Simulation summary

| Compound | Symmetry | Case | Method | Remark | Result | experiment |
|---|---|---|---|---|---|---|
| CH4N2Se | P21212, orthorhombic | under an applied pressure of 1 GPa | N12 | - | electron band mass 1.33 m_e | - |
| bixbyite-type Fe2O3 | - | - | OFR2 | - | calculated bandgap 0.0 eV | band gap 1.9 eV (β) |
| SrGa2P2 | P63/mmc, hexagonal | - | PBEsol+D3 | - | average volume per atom 22 A^3/atom | - |
| fcc Xe | - | - | rSCAN | - | electron band mass 0.39 m_e | - |
| ordered In0.5Al1.5NSb | Cmm2, orthorhombic | - | BLYP | - | mean density of states in a window of roughly ±0.2 eV centred on E_F 0.276 states/eV per atom | - |
| Co3Mn | P-6m2, hexagonal | cell parameters taken from Co3Pt | r2SCAN+rVV10 | - | magnetic moment per atom 2.2 μB/atom | unstrained Co0.75Mn0.25 (alloy, Fm-3m): saturation moment per atom 0.5 μB (magnetisation) |
| WTiSn2Se8 | C2/m | +1% biaxial strain in the (001) plane | HLE17 | doubtful: the average over energy may be far from the value at the Fermi level itself, and can even change the other way | mean density of states in a window of roughly ±0.4 eV centred on E_F 0.512 states/eV per atom | - |
| Nb6MnMg | Pm-3, cubic | - | GGA-PBEsol | without LO-TO splitting | highest phonon wavenumber at q = 0 (without LO–TO splitting) 340 cm-1 | - |
| CoPd2Ni9 | I4/mmm, tetragonal | I4/mmm-ordered, unlike-pair fraction 67% | EAM (force field) | - | average volume per atom 12 A^3/atom | - |
| Ta5S8 | C2/m, monoclinic | under biaxial strain of +0.8% in the (100) plane | r2SCAN+D3(BJ) | - | maximum distance from S to its first-shell neighbors 2.535 Å; relative change in the (100) interplanar spacing -0.451 % | - |
| Ga4NP2As | Pm, monoclinic | - | r²SCAN | - | formation enthalpy -0.4 eV atom⁻¹ | - |
| V5WFe4 | P4/mmm, tetragonal | - | PBEsol+DMFT | - | maximum dynamically screened moment of a d shell in the paramagnetic state 0.684 Bohr magnetons; largest instantaneous d-shell magnetic moment 1.882 Bohr magnetons; quasiparticle mass enhancement 1.692 | - |
| NiCu2 | Cmcm | - | AM05 | - | mean density of states in a window of roughly ±0.2 eV centred on E_F 0.484 states/eV per atom | - |
| Rb3NbO4 | I-42m, tetragonal | (100) in-plane biaxial strain of +4.5%, no out-of-plane cell relaxation | evGW0@r2SCAN | - | calculated bandgap 5.1 eV | - |
| Ba2SrZr3O9 | Pmm2 | - | SCAN | doubtful: it includes the strain energy of another functional's geometry | formation enthalpy -3.7 eV atom⁻¹ | - |
| Zr2Pt2GaBi | I-42d, tetragonal | - | HSE | - | calculated minimum direct band gap 1.281 eV; hole eff. mass (directional harmonic avg.) 0.432 m_e | - |
| BaAg2As2 | I4/mmm, tetragonal | uniaxial [001] strain of +0.8% | r²SCAN | - | reflectance R at λ = 589 nm 38.15 %; RI at 589 nm 2.939; Im(ñ) at 589 nm 1.868; RI at 193 nm 1.389; Im(ñ) at 193 nm 1.791 | - |
| Ag2F3 | R-3c | started as R-3c | SCAN | doubtful: it includes the strain energy of another functional's geometry | formation enthalpy -1.2 eV atom⁻¹ | - |
| ordered BeHg0.5Zn0.5S2 | Cm, monoclinic | - | GGA-PBEsol | - | average volume per atom 18 A^3/atom | - |
| Cd2SbPO6 | Cmcm | - | BEEF-vdW | - | calculated minimum direct band gap 2.997 eV | - |
| Ru2Ir9Co | P4/mmm, tetragonal | under an applied pressure of 4.5 GPa | LDA | - | magnetic moment per atom 0.0 μB/atom | - |
| ordered Cs0.25Rb0.75GdS2 | R-3m, rhombohedral | - | MACE-MPA-0 (machine-learned potential) | - | compression modulus 38 GPa | - |
| MnGe4S5 | I4 | - | HSE | not the ground state | calculated bandgap 0.7 eV | - |
| Pb2LaTaO6 | R-3 | - | SevenNet-l3i5 (machine-learned potential) | without LO-TO splitting | highest phonon wavenumber at q = 0 (without LO–TO splitting) 723 cm-1 | - |